Simulation summary

Formula, Symmetry, System, observed, Functional, Remark, Computed electronic band gap [eV]
Pb6STe4Se, "Cm, monoclinic", -, -, LDA, "doubtful: the cells may differ in a second way, such as a distortion that only some of them made, so their differences needn't come from the stated change", 0.69
WTi2O6, -, "film with its surfaces parallel to the (10-10) planes, about 13 Å thick (on the ordered crystal's own axes), with V for the outermost Ti", -, HISS, -, 0.00
BaAu2SnSe3S, "P1, triclinic", -, -, evGW0@r²SCAN, -, 2.09
Mg2NiGa3(0 1 0), "Cmcm, orthorhombic", 4.2 Å film, -, HSE12, -, 0.00
Y3Au2Ga, "P4/mmm, tetragonal", -, -, HSE06, -, 0.00
GeAs2, "Pbam, orthorhombic", -, band gap 1.06 eV (orthorhombic GeAs2 type), HSE06+D3(BJ), -, 1.22
Au8Ag, "I4/mmm, tetragonal", -, -, r2SCAN, -, 0.00
Rb2TiF5(0 1 0), "Immm, orthorhombic", 12.6 Å film, -, PBEsol, -, 0.00
Mn4Al3, I4/mmm, -, -, PBEsol, -, 0.00
TiAs(0 0 1), "P213, cubic", 5.0 Å film, "bulk TiAs (P63/mmc): band gap 0 eV (metallic, no gap)", r2SCAN, -, 0.00
Tl2HgSnS4, "C2, monoclinic", -, -, HSE06, -, 2.31
Cu3Al(11-20), "P3m1, trigonal", 4.0 Å film, -, HSE06, -, 0.00